First-principles data

Task: estimate the GGA-PBEsol result for PtAgCu2 in P4mm.
Answer: elastic Debye temperature 274.0 K

Q: What does HSE06 give for Mn2SnS4 in Cmmm (applied [010]–[100] shear of +2.25%)?
A: The computed band gap is 1.49 eV.

Task: estimate the r²SCAN result for Cd2Be4S5Se in R3m.
Answer: volume 18.2 Å³/atom

Q: What does WC give for VRh2Pt in Ama2?
A: The density of states within about 0.2 eV of the Fermi level is 0.765 states/eV per atom.

Task: estimate the GGA-PBEsol result for HfVZn in P4/nmm (remark: doubtful: the cell is unstable against strain in DFT).
Answer: elastic constant C11 145.6 GPa, elastic constant C12 166.5 GPa, elastic constant C13 104.2 GPa, elastic constant C33 245.3 GPa and elastic constant C44 69.22 GPa

Task: estimate the HSE06 result for ScCu4In in F-43m (+1.6% strain applied along the [001] axis) (remark: without LO-TO splitting).
Answer: top optical phonon 289 cm-1

Q: What does PET-OMAD-S (machine-learned potential) give for C40 chromium disilicide in P6222 (remark: without LO-TO splitting)?
A: The top optical phonon is 468 cm-1.
Experiment gives it a highest zone-centre phonon of 456 cm⁻¹ (single crystal, 295 K, circularly polarised Raman).

Q: What does r2SCAN+D3(BJ)-ATM give for high-temperature tetragonal niobium oxyphosphate ((100) in-plane biaxial strain of -0.8%)?
A: The volume is 11.9 Å³/atom.
When unstrained NbPO5 (P4/n) is measured, the volume is 11.97 Å³/atom (298 K, diffraction).

Q: What does r²SCAN give for cinnabar-type mercury telluride ((11-20) in-plane biaxial strain of -1%) (remark: without LO-TO splitting)?
A: The top optical phonon is 176 cm-1.
As measured, HgTe (zinc blende, F-43m) has a highest zone-centre phonon of 116 cm⁻¹ (film, 1.5 K, resonant Raman scattering).

Task: estimate the LDA result for ScAsO3 in R3m.
Answer: volume 13.9 Å³/atom

Q: What does HSE06 give for MgSn2ZnSe4 in P-42m?
A: The computed smallest direct gap is 1.216 eV and the hole mass (harmonic mean over directions) is 0.435 m_e.

Q: What does AM05 give for AgRbBi2S4 in C2?
A: The energy of formation is -0.45 eV/atom.

Q: What does BEEF-vdW give for W5Ag in Cmmm (-1% biaxial strain in the (001) plane)?
A: The density of states within about 0.2 eV of the Fermi level is 0.842 states/eV per atom, the energy relative to the unstrained cell is 4.706 meV/atom and the mean in-plane stress, positive in tension is -4.663 GPa.

Q: What does optB88-vdW give for MgGeTe2 in R-3m?
A: The elastic constant C33 is 83.59 GPa, the elastic constant C44 is 40.25 GPa, the Poisson's ratio (Hill average) is 0.241, the longitudinal speed of sound in a polycrystal is 4.213 km/s, the transverse speed of sound in a polycrystal is 2.461 km/s and the elastic Debye temperature is 267.6 K.

Task: estimate the GGA-PBEsol result for rock-salt lanthanum monoxide in Fm-3m ((001) in-plane biaxial strain of -3%).
Answer: resistivity from phonons at 300 K (in the basal plane) 12.57 μΩ cm, resistivity from phonons at 300 K (along c) 13.98 μΩ cm, electron-phonon coupling constant λ 0.546 and electrons' mean free path at 300 K 6.864 nm
Experiment gives unstrained LaO (Fm-3m) an electron–phonon coupling constant of 0.68 (polycrystal, by McMillan's formula, McMillan equation). Experiment gives unstrained LaO (NaCl type, Fm-3m) a resistivity of 270 μΩ cm (300 K).

Q: What does SevenNet-0 (machine-learned potential) give for Rb2CaCl2I2 in I4/mmm?
A: The volume is 39.4 Å³/atom.

Q: What does PET-OMat-S (machine-learned potential) give for Sn2PbSTe2 in Cm?
A: The volume is 31.2 Å³/atom.

Q: What does rev-vdW-DF2 give for Sc3RuAg2 in P4/mmm (+2% strain applied along the [001] axis)?
A: The density of states within about 0.2 eV of the Fermi level is 0.748 states/eV per atom, the energy relative to the unstrained cell is 1.772 meV/atom and the uniaxial stress, positive in tension is 1.336 GPa.

Q: What does r²SCAN give for KRbLaBiSe4 in P2/m?
A: The mean electronic relative permittivity is 6.100 and the long-wavelength refractive index (mean over directions) is 2.470.

Task: estimate the HSE06 result for Mg4Si3GeN8 in P1 (+2.4% uniaxial strain along [010], other dimensions held).
Answer: computed smallest direct gap 5.250 eV

Task: estimate the LDA result for Ca2CdI6 in P-31m.
Answer: mean electronic relative permittivity 4.669, long-wavelength refractive index (mean over directions) 2.161 and birefringence (extraordinary less ordinary index) -0.102

Q: What does PET-MAD-S 1.6+D3(BJ) (machine-learned potential) give for LaHI2 in R3m?
A: The shear modulus (Hill average) is 13.23 GPa, the Young's modulus (Hill average) is 32.91 GPa, the elastic constant C11 is 66.66 GPa, the elastic constant C12 is 16.16 GPa, the elastic constant C13 is 6.39 GPa and the elastic constant C33 is 25.32 GPa.

Task: estimate the GGA-PBEsol result for Ni5Pt3Al2 in Pm.
Answer: computed band gap 0.00 eV

Q: What does PET-MAD-S 1.6 (machine-learned potential) give for ZnIn6SiN8 in P-42m?
A: The energy of formation is -0.25 eV/atom.

Task: estimate the rev-vdW-DF2 result for PtAuGa in P63/mmc (remark: doubtful: it includes the strain energy of another functional's geometry).
Answer: energy of formation -0.22 eV/atom

Q: What does HSE06 give for BaPbF4 in P4/mmm (remark: doubtful: it includes the strain energy of another functional's geometry)?
A: The energy of formation is -3.24 eV/atom.

Q: What does GGA-PBEsol give for In5As4Sb in I-4m2?
A: The lowest optical phonon at the zone centre (negative if imaginary) is 34.75 cm⁻¹, the mean lattice thermal conductivity at 300 K is 10.13 W/(m K), the lattice thermal conductivity across the c axis at 300 K is 11.39 W/(m K) and the mean lattice thermal conductivity at 300 K with a single isotope of each element is 10.15 W/(m K).

Task: estimate the HSEsol result for Hf3Cu2 in I4/mmm (pressure: 4 GPa).
Answer: volume 17.1 Å³/atom

Q: What does GGA-PBEsol give for Sr2AuNi2 in Immm?
A: The volume is 21.0 Å³/atom.

Q: What does HSE06 give for TiAgF6 in P-1 ((001) in-plane biaxial strain of +0.5%) (remark: without LO-TO splitting)?
A: The top optical phonon is 657 cm-1.

Task: estimate the GGA-PBEsol result for double perovskite strontium aluminum niobate.
Answer: energy of formation -3.10 eV/atom

Q: What does rVV10 give for orthorhombic copper germanate ((001) in-plane biaxial strain of -1%) (remark: not the ground state; doubtful: the gap is so narrow that the bands may be crossed or inverted)?
A: The computed band gap is 0.08 eV.
In the lab, unstrained CuGeO3 (Pmma) shows an optical gap of 3.5 eV (roughly, at an unstated temperature, from the absorption edge).